Simulation summary

crystal, space group, case, functional, remark, result, expt.
NiAgBr6, C2/m, -, rev-vdW-DF2, -, formation energy from the elements -0.42 eV/atom, -
C14H8Se2, P21/c, (100)-plane biaxial strain: -1%, r²SCAN+D3(BJ), -, V/N 11.3 A^3/atom, "unstrained C14H8Se2 (P21/c): volume = 12.07 Å³/atom (298 K, diffraction)"
LuSbO4, I41/amd, using the LuVO4 cell parameters, HSE06, doubtful: two programs disagree under PBEsol, "theoretical direct gap E_g,dir 4.534 eV", -
ScPd2Ni, P4/mmm, spins alternating (110) planes, BEEF-vdW, -, average DOS within approximately ±0.4 eV of the Fermi level 0.886 states/eV per atom; largest on-site spin moment 0.000 μ_B, -